DFT results

[r2SCAN+rVV10] orthoferrite YFeO₃: highest magnetic moment on any atom = 3.79 μ_B, magnetisation μ0M = 0.00 T, ferromagnetic stabilization energy relative to the lowest competing magnetic order = -286 meV per magnetic atom; vs experimental value: saturation magnetisation = 0.0106 T (orthorhombic perovskite, 293 K, canted magnetic structure)
[r2SCAN+rVV10] hexagonal Na₃P (space group P6₃/mmc): volume per atom = 22.7 Å^3/atom; vs experimental value: volume = 23.32 Å³/atom (165 K, diffraction)
[GW (G0W0 from r2SCAN)] Cs2KLaP2 (space group Ibam), start: r²SCAN: calculated E_gap = 2.37 eV
[r2SCAN] lithium tungsten sulfide LiWS₂ (space group P1̄), spin polarization neglected: formation energy per atom = -0.97 eV/atom
[HSE06] strontium lanthanum technetium nitride SrLaTcN₄ (space group P2₁/c): calculated E_gap = 2.66 eV
[HSE06] dolomite-type BaTi(BO₃)₂: calculated direct band gap = 4.37 eV, density = 4.16 g/cm^3, energy relative to competing phases = 1 meV/atom
[r2SCAN+U+rVV10] iron chloride FeCl (space group F4̄3m): highest magnetic moment on any atom = 2.65 μ_B, magnetisation μ0M = 0.00 T, ferromagnetic stabilization energy relative to the lowest competing magnetic order = -39 meV per magnetic atom
[r2SCAN] vanadium chromium iridium silicide V₃Cr₂IrSi₂ (space group Pmm2): density = 8.34 g/cm^3, energy relative to competing phases = 65 meV/atom, cohesive energy Ec = 5.15 eV/atom, Fermi-level density of states = 0.59 per eV per atom